MACE-MPA-0 (machine-learned potential) predicts that ordered Cd0.75Hg0.25S0.5Te0.5 (space group No. 6) has a heat of formation of -0.43 eV/atom. GGA-PBEsol gives Ga3Al3As2Sb4 (space group No. 156) a heat of formation of -0.14 eV/atom. BLYP predicts that MgSc2O (space group No. 166) has a heat of formation of -1.53 eV/atom. r²SCAN gives Rb2AuBr7 (space group No. 139) a heat of formation of -1.06 eV/atom. HSE gives Mn5Ge (space group No. 155) (remark: not the ground state; doubtful) a heat of formation of 0.12 eV/atom. GGA-PBEsol predicts that Cd2Sn5S7 (space group No. 160) has a heat of formation of -0.31 eV/atom. r²SCAN gives HfTa4W5 (space group No. 123) a heat of formation of -0.03 eV/atom. r²SCAN gives CaAgAl4Ge2 (space group No. 166) a heat of formation of -0.30 eV/atom. HSE gives Li2HgSnS2Se2 (space group No. 42) a heat of formation of -0.82 eV/atom. GGA-PBEsol gives Ir3Si4 (space group No. 166) a heat of formation of -0.58 eV/atom. TM predicts that Nb2Ti3Mo4 (space group No. 164) (remark: doubtful: it includes the strain energy of another functional's geometry) has a heat of formation of -0.09 eV/atom. r²SCAN predicts that lithium aluminum disulfide (space group No. 122) has a heat of formation of -1.50 eV/atom. r²SCAN gives NbCl5 (space group P63/mmc) (remark: doubtful: it includes the strain energy of another functional's geometry) a heat of formation of -1.50 eV/atom. Experiment gives NbCl5 (C2/m) a formation enthalpy of -797.7 kJ/mol, or -1.378 eV per atom (at 298 K). r²SCAN gives ScPt5P (space group P4/mmm) a heat of formation of -0.92 eV/atom. r²SCAN gives NpGa6 (space group No. 123) (remark: doubtful: it includes the strain energy of another functional's geometry) a heat of formation of 0.42 eV/atom. r2SCAN+D4 gives AsTe2 (space group No. 166) (remark: doubtful: it includes the strain energy of another functional's geometry) a heat of formation of 0.11 eV/atom.